Simulation summary

Compound; Symmetry; Functional; Remark; Result; measured
Ta-Rh-Au-Mn compound TaRhAuMn; I-4m2; LDA; doubtful: it includes the strain energy of another functional's geometry; formation enthalpy -0.17 eV per atom; -
Na; P63/mmc; PET-OMAD-S (machine-learned potential); -; "polycrystalline shear modulus in the Voigt-Reuss-Hill approximation 2.74 GPa; Young's modulus E in the Hill approximation 7.39 GPa; C11 11.84 GPa; C12 8.22 GPa; C13 4.11 GPa; C33 15.82 GPa"; "Na (Im-3m): shear modulus = 2.1 GPa (Voigt-Reuss-Hill average of measured elastic constants); Na (bcc, Im-3m): Young's modulus = 6.8 GPa"